Calculated properties

We ran HSE06 on the (110) surface of Sr3Ca4Zn (space group P4/mmm) (5.5 Å film) and found that its calculated band gap is 0.00 eV.
We ran N12-SX on the (100) face of Cs₂MgCl₄ (space group I4/mmm) (5.1 Å film) and found that its calculated band gap is 5.49 eV.
When the (100) surface of Sc2MnRh3 (space group Cmmm) (6.5 Å film) is calculated with HSE06, the calculated band gap is 0.00 eV.
We ran HSE06 on the (11-20) surface of HfTaCN (space group P3m1) (6.2 Å film) and found that its calculated band gap is 0.00 eV.
We ran HSE06 on the (101) face of Ca₄AlSn₃ (space group I4/mcm) (10.6 Å film) and found that its calculated band gap is 0.43 eV.
In experiments on bulk TeO3 (R-3c), the band gap is 3.1 eV (reanalysis of a published diffuse reflectance spectrum). When the (101̄0) face of TeO₃ (space group R3̄c) (7.2 Å film) is calculated with HISS, the calculated band gap is 3.19 eV.
When the (101̄0) face of MgIn₆Sn₂ (space group P3̄m1) (9.0 Å film) is calculated with mTASK, the calculated band gap is 0.00 eV.
We ran PBEsol on the (101) surface of FeRh5Pt4 (space group P4/mmm) (10.7 Å film) (remark: not the ground state) and found that its calculated band gap is 0.00 eV.
When the (10-10) surface of Pt8Ag (space group P-31m) (8.3 Å film) is calculated with LDA, the calculated band gap is 0.00 eV.
When CuIrS2 (space group R-3m) is calculated with r2SCAN+SOC, the calculated band gap is 1.20 eV.
When bulk AlAs (F-43m) is measured, the band gap is 2.16 eV (298 K). When the (110) face of AlAs (10.0 Å film) is calculated with PBE0@PBE, the calculated band gap is 2.09 eV.
We ran evGW0@PBEsol on Os₂SiGe (space group P2₁) and found that its calculated band gap is 0.74 eV.
When Ni₃Cu (space group C2/m) is calculated with HSE06, the calculated band gap is 0.00 eV.
We ran rMGGAC on a (110)-oriented slab of PdAl₂ (about 15 Å thick) and found that its calculated band gap is 0.00 eV.
When a (110)-oriented slab of RuCo₂Al (about 8 Å thick) is calculated with HSEsol, the calculated band gap is 0.00 eV.
When the (110) face of TiTaMoIr (space group F4̄3m) (6.6 Å film) is calculated with HSE06, the calculated band gap is 0.00 eV.
When the (110) face of La₄RuAu (space group C2/c) (13.9 Å film) is calculated with HSE06, the calculated band gap is 0.00 eV.
We ran WC on Ti₂MoAl₂ (space group P1̄) and found that its calculated band gap is 0.00 eV.
We ran PBEsol on the (11-20) surface of CaNiSi2 (space group P63/mmc) (7.7 Å film) and found that its calculated band gap is 0.00 eV.
When Ag₂ClF₂ (space group Fddd) is calculated with HSE06, the calculated band gap is 0.00 eV.
We ran r2SCAN on TaAuZn₂ (space group Cmmm) and found that its calculated band gap is 0.00 eV.
When the (101̄0) face of Mg₆AuBi₂ (space group P6̄2m) (6.6 Å film) is calculated with r2SCAN+SOC, the calculated band gap is 0.00 eV.
When Au₅Zn₄Ge (space group P4/mmm) is calculated with HSE06, the calculated band gap is 0.00 eV.
We ran HISS on Fe₂HfF₈ (space group I4̄2m) and found that its calculated band gap is 5.73 eV.
We ran LDA on Bi2Ge2O7 (space group C2/m) and found that its calculated band gap is 1.95 eV.
We ran PBEsol on SrLaO4 (space group Cm) and found that its calculated band gap is 0.00 eV.
When the (110) face of TiIrCoSi (space group F4̄3m) (4.2 Å film) is calculated with PBEsol+DMFT (remark: not the ground state), the calculated band gap is 0.00 eV.
We ran r2SCAN+D3(BJ) on the (010) face of Ta₃O₇F (space group Cmmm) (5.3 Å film) and found that its calculated band gap is 2.91 eV.
When the (100) face of YCuBC (space group P4/nmm) (8.9 Å film) is calculated with PBEsol, the calculated band gap is 0.00 eV.
We ran PBEsol+DMFT on zinc-blende CoN and found that its calculated band gap is 0.00 eV.
When Pd₃Te₂ (space group Cmcm) is calculated with r2SCAN+SOC, the calculated band gap is 0.00 eV.
We ran r2SCAN on Pd₆MnNiS₈ (space group P2/m) and found that its calculated band gap is 0.00 eV.